{"formula": "tetragonal tantalum arsenide", "sg": "I41md", "case": "(107)-oriented surface", "xc": "r²SCAN", "γ_surf [J/m^2]": 2.1}
{"formula": "orthorhombic AlVMoO4", "sg": "Imma", "xc": "the RPA on the spins' coupling (on r²SCAN+U's orbitals)", "RPA ferromagnetic stabilization energy [meV per magnetic atom]": -445}
{"formula": "rhombohedral ZnNiO2", "sg": "R-3m", "xc": "r²SCAN+U", "highest magnetic moment on any atom [μ_B]": 1.69, "magnetic polarization J [T]": 0.00, "ferromagnetic stabilization energy relative to the lowest competing magnetic order [meV per magnetic atom]": -6}
{"formula": "monoclinic FeCuC", "sg": "Pm", "xc": "r²SCAN", "average volume per atom [Å³/atom]": 11}
{"formula": "CuSnO3", "sg": "Cc", "case": "double counting: following, bands: r2scan, kelvin: 600", "xc": "r²SCAN+DMFT at 600 K, paramagnetic", "largest long-time local moment (z component, paramagnetic DMFT) [μ_B]": 0.90, "largest equal-time local moment along one axis in DMFT [μ_B]": 0.95}
{"formula": "hexagonal ScNi5", "sg": "P6/mmm", "case": "(21-31)-oriented surface", "xc": "r²SCAN", "γ_surf [J/m^2]": 2.2}
{"formula": "BaSO4", "sg": "P42/mcm", "xc": "r²SCAN", "average volume per atom [Å³/atom]": 17, "expt.": "BaSO4 (Pnma): volume = 14.45 Å³/atom (diffraction)"}
{"formula": "Be4P2S", "sg": "I-4m2", "xc": "AFQMC on cohesion (against r²SCAN+rVV10)", "AFQMC correction to the cohesive energy [eV/atom]": -0.19}
{"formula": "trigonal MnRu2O6", "sg": "P-31m", "xc": "HSE", "calculated band gap [eV]": 0.5}
{"formula": "Hg2GeBi4", "sg": "R-3m", "xc": "r²SCAN+rVV10", "net spin moment [μ_B/atom]": 0.0}
{"formula": "monoclinic NaSrAuHgAs2", "sg": "P21/m", "xc": "r²SCAN+rVV10", "net spin moment [μ_B/atom]": 0.0}
{"formula": "tetragonal Y4Fe3CoB4", "sg": "P-4m2", "xc": "r²SCAN", "ΔHf [eV/atom]": -0.3}
{"formula": "ZrC2N4", "sg": "P21/c", "xc": "r²SCAN+rVV10", "average volume per atom [Å³/atom]": 10}
{"formula": "Ta2Bi2O", "sg": "I4/mmm", "xc": "r²SCAN+rVV10", "theoretical density [g/cm^3]": 12.17, "ΔE vs. competing phases [meV/atom]": 174, "E_coh [eV/atom]": 5.65, "total density of states (TDOS) at EF [per eV per atom]": 0.51}
{"formula": "L12 ScAl3", "sg": "Pm-3m", "xc": "r²SCAN", "compression modulus [GPa]": 94, "expt.": "bulk modulus = 99 GPa (L1_2, 298 K)"}
{"formula": "orthorhombic Zr2OSe3", "sg": "Pnma", "xc": "r²SCAN+rVV10", "average volume per atom [Å³/atom]": 21}
{"formula": "cubic Ca3Sn", "sg": "Pm-3m", "xc": "HSE06 with spin-orbit coupling", "HSE06 separation of the Weyl nodes closest to the Fermi level [Å⁻¹]": 0.00, "common logarithm of the number of conduction electrons per cubic centimetre at 300 K at the HSE06 level": 18.7}
{"formula": "trigonal Mn2Fe2O5", "sg": "P3m1", "xc": "r²SCAN+U+rVV10", "highest magnetic moment on any atom [μ_B]": 4.09, "magnetic polarization J [T]": 0.00, "ferromagnetic stabilization energy relative to the lowest competing magnetic order [meV per magnetic atom]": -174}
{"formula": "rhombohedral Ca2LaAgFe4O12", "sg": "R32", "xc": "r²SCAN", "theoretical density [g/cm^3]": 5.69, "E_coh [eV/atom]": 5.23, "total density of states (TDOS) at EF [per eV per atom]": 0.166}
{"formula": "triclinic Be7Ni8Cr14Sn2O40", "sg": "P1", "xc": "r²SCAN", "theoretical density [g/cm^3]": 5.16, "E_coh [eV/atom]": 5.44}
{"formula": "monoclinic Ba2SiTe4", "sg": "P21/m", "case": "(10-1)-oriented surface", "xc": "r²SCAN", "γ_surf [J/m^2]": 0.2}
{"formula": "FeCo2", "sg": "P-3m1", "xc": "r²SCAN", "magnetization μ_0M (r2SCAN) [T]": 2.28}
{"formula": "hexagonal Mn3Co2Ge5", "sg": "P6/mmm", "xc": "r²SCAN", "average volume per atom [Å³/atom]": 14}
{"formula": "monoclinic Rh2RuTe6", "sg": "C2/m", "xc": "r²SCAN+rVV10", "ΔHf [eV/atom]": -0.5}